PET-OMAD-S (machine-learned potential) run on Pb2SnCdTe4 [R3m], R3m order with 30% unlike pairs finished: bulk elastic modulus = 43 GPa
r²SCAN run on NiAuSb4 [P4/mmm] finished: V/N = 24.1 Å³/atom
HSE06+D3 run on C4H6N6O3 [C2/c], -2.4% biaxial strain in the (001) plane finished: calculated smallest valence-to-conduction band gap at the same k-point = 3.225 eV
PBE0 run on tetradymite-type Bi2Te2Se, +4.5% uniaxial strain along [11-20], other dimensions held finished: calculated smallest valence-to-conduction band gap at the same k-point = 1.058 eV; vs experiment: unstrained Bi2Te2Se (tetradymite, rhombohedral, R-3m): band gap 0.26 eV (powder, 300 K, diffuse reflectance FT-IR)
r2SCAN50 run on YNaGe2S4 [P2/m] finished: calculated E_gap = 3.88 eV
SCAN+rVV10 run on V2SSe3 [Pmn2_1], on the lattice of Sn2SSe3 finished: net magnetization = 0.38 Bohr magnetons per atom
r²SCAN run on Pb2ZrSnO6 [Pm], -0.75% biaxial strain in the (001) plane finished: V/N = 14.2 Å³/atom
rev-vdW-DF2 run on CuSnAs [R-3m] finished: DOS within ~0.2 eV of EF = 0.337 states/eV per atom
HSE06+D3(BJ) run on LiCuBi2O2S2 [P-4m2] finished: electron effective mass = 0.30 m_0
HSE06 run on Sr2RhCdN [P4/mmm] finished: calculated E_gap = 0.00 eV
WC run on L21 TiCo2Al, +1% uniaxial strain along [001] finished: DOS within ~0.2 eV of EF = 0.473 states/eV per atom, avg. Fermi velocity vF = 2.900 10⁵ m/s, spin polarization P close to the Fermi level = 63.17 %, max. atomic spin moment ms = 0.581 μB; vs experiment: unstrained TiCo2Al (Fm-3m): ordered moment 0.35 μB (for Co)
PBEsol run on TiW2 [P63/mmc] finished: bulk elastic modulus = 228 GPa
PBEsol run on CaTiAs2O8 [C2/m] finished: V/N = 13.2 Å³/atom
HSEsol run on AuZn3 [Pmm2] finished: calculated E_gap = 0.00 eV; vs experiment: AuZn3 (primitive cubic, Pm-3n): band gap 0 eV (a metal, no gap)
PBEsol+D3(BJ) run on HgAlInS2Te2 [C2] (remark: doubtful) finished: electron effective mass = 0.20 m_0
PET-OMAD-S (machine-learned potential) run on MoRh [Pmma] finished: V/N = 14.2 Å³/atom
PBEsol run on CaMnPH [P63mc] (remark: not the ground state) finished: E_f = -0.50 eV atom⁻¹
rVV10 run on C12H8AgN5O3 [C2] finished: harmonic average of the effective mass of holes over crystal directions = 3.624 m_0
HSE06 run on Ba2ZrS2Te2 [I4/mmm], -3% uniaxial strain along [001] finished: calculated E_gap = 0.54 eV
r²SCAN run on NpRh2Ge2 [I4/mmm] finished: DOS within ~0.2 eV of EF = 0.570 states/eV per atom, spin polarization P close to the Fermi level = 26.15 %, max. atomic spin moment ms = 3.898 μB
HSE06 run on magnesium hexafluorozirconate [P4/mmm], P4/mmm order with 33% unlike pairs finished: calculated E_gap = 1.81 eV
HSEsol run on Ba7Y3O2 [Cmmm] finished: DOS within ~0.4 eV of EF = 1.207 states/eV per atom
optPBE-vdW run on TiZn2Al5 [C2/m], +1% biaxial strain in the (010) plane finished: calculated E_gap = 0.00 eV
HSE06 run on HfGeN2O [I4mm] finished: elastic stiffness coefficient c33 = 325.5 GPa, elastic stiffness coefficient c44 = 21.04 GPa, ν_VRH = 0.386